* NaBiTi2O6 (space group No. 146): r2SCANh low-frequency dielectric constant 87; vs experiment: Bi0.5Na0.5TiO3 (alloy, rhombohedral perovskite, R3c): static permittivity 525 (ceramic, at 1 MHz)
* SrO2 (space group No. 139): r2SCAN meta-GGA low-frequency dielectric constant 12
* Mn5Ti4O18 (space group No. 2): PBEsol+U low-frequency dielectric constant 30
* HgCdSi2As4 (space group No. 82): HSEsol low-frequency dielectric constant 15
* NdAsSe (space group No. 38): r2SCAN+rVV10 low-frequency dielectric constant 20
* LaTaO4 (space group C2/c): HSEsol low-frequency dielectric constant 19; vs experiment: LaTaO4 (monoclinic P21/c): static permittivity 21.2 (ceramic, 300 K, infrared reflectivity fit)
* Cs2Tl8Al10HfGe9O40 (space group No. 1): HSE06 hybrid DFT low-frequency dielectric constant 12
* Sc2Si2O7 (space group P21/c): r2SCAN meta-GGA low-frequency dielectric constant 10
* TiGeO4 (space group Pmn21): r2SCAN meta-GGA low-frequency dielectric constant 53
* NaBaMgGaSe4 (space group I-4): r2SCAN meta-GGA low-frequency dielectric constant 10
* NaAu3Ga4S8 (space group No. 5): r2SCANh low-frequency dielectric constant 7
* LuCdF5 (space group No. 14): PBE0 low-frequency dielectric constant 12
* BaWNF5 (space group Pmn21): HSE06 hybrid DFT low-frequency dielectric constant 7
* CaTiO3 (space group No. 29): r2SCAN meta-GGA low-frequency dielectric constant 79; vs experiment: CaTiO3 (Pnma): static permittivity 165 (293 K, approximate value)
* Sc4TiO8 (space group No. 8): r2SCAN meta-GGA low-frequency dielectric constant 24
* Si31C33 (space group No. 156): r2SCAN meta-GGA low-frequency dielectric constant 10